With DFT (PBEsol), we obtain for GaAl2B2P5 (R3m) a bulk modulus of 104 GPa.

With r2SCAN meta-GGA, we obtain for Ga2AlP2Sb (I-4m2) a lowest optical phonon at the zone centre (negative if imaginary) of 74.99 cm⁻¹, a mean lattice thermal conductivity at 300 K of 22.82 W/(m K), a lattice thermal conductivity across the c axis at 300 K of 26.11 W/(m K) and a mean lattice thermal conductivity at 300 K with a single isotope of each element of 23.26 W/(m K).

With DFT (PBEsol), we obtain for Ga2AlP3 (I-4m2) (+1.5% equibiaxial strain in (001)) a volume of 20.5 Å³ per atom.

Calculations on SnSi7 (Amm2) (uniaxial strain ∥ [001]: +2.25%) with r2SCAN meta-GGA yield a lattice constant a of 3.920 Å, a lattice constant b of 7.849 Å, a lattice constant c of 11.42 Å, a density of 2.979 g/cm³, a mean distance to the nearest neighbour of 2.389 Å and a shortest distance from Si to its first shell of neighbours of 2.340 Å.

With r2SCAN meta-GGA, we obtain for ZrSi2-type HfGe2 (uniaxial strain ∥ [001]: +1%) a volume of 17.9 Å³ per atom. Measurements on unstrained HfGe2 (Cmcm) find a volume of 18.03 Å³/atom (diffraction).

With DFT (PBEsol), we obtain for MgCN2 (R-3m) (uniaxial strain ∥ [11-20]: -2%) an energy relative to the unstrained cell of 1.817 meV/atom and a uniaxial stress, positive in tension of -2.601 GPa.

Calculations on Nb4Si3GeSe4 (I-42m) with DFT-LDA yield a volume of 17.8 Å³ per atom.

Calculations on AgCuO2 (Pmmm) with RPA@r2SCAN (remark: doubtful: it includes the strain energy of another functional's geometry) yield a formation energy of -0.36 eV per atom.

With DD-r2SCANH, we obtain for RbLiBr2 (Immm) (uniaxial strain ∥ [100]: -1.5%) a calculated band gap of 7.33 eV.

With PET-OMat-S (machine-learned potential), we obtain for In2Ga4N3Sb3 (P3m1) a volume of 21.6 Å³ per atom.

Calculations on InGaS2 (R3m) with HSE06+D3(BJ) yield a calculated smallest direct gap of 1.979 eV, a hole mass (harmonic mean over directions) of 0.431 m_e, a shear modulus (Hill average) of 22.67 GPa, a Young's modulus (Hill average) of 56.73 GPa, an elastic constant C11 of 103.5 GPa and an elastic constant C12 of 30.96 GPa.

With TASK, we obtain for RbCdCl3 (P63/mmc) (-1.5% biaxial strain in the (10-10) plane) a calculated smallest direct gap of 5.648 eV.

With BEEF-vdW, we obtain for MnAlSi (I4mm) an elastic constant C33 of 287.0 GPa, an elastic constant C44 of 187.8 GPa, a Poisson's ratio (Hill average) of 0.184, a longitudinal speed of sound in a polycrystal of 8.470 km/s, a transverse speed of sound in a polycrystal of 5.273 km/s and an elastic Debye temperature of 752.4 K.

Calculations on MgCd2HgTe4 (P-42m) with HISS (remark: without LO-TO splitting) yield a highest zone-center phonon of 249 cm⁻¹.

With r2SCAN meta-GGA, we obtain for ReSn4 (Fmmm) (on the lattice of MnSn4) a density of states within about 0.4 eV of the Fermi level of 0.425 states/eV per atom and a highest zone-centre vibration of the computed cell of 188.2 cm⁻¹.

Calculations on L12 TiAl3 (Pm-3m) (+1.5% shear strain between [110] and [001]) with PET-MAD-S 1.6 (machine-learned potential) yield a lowest optical phonon at the zone centre (negative if imaginary) of 279.0 cm⁻¹.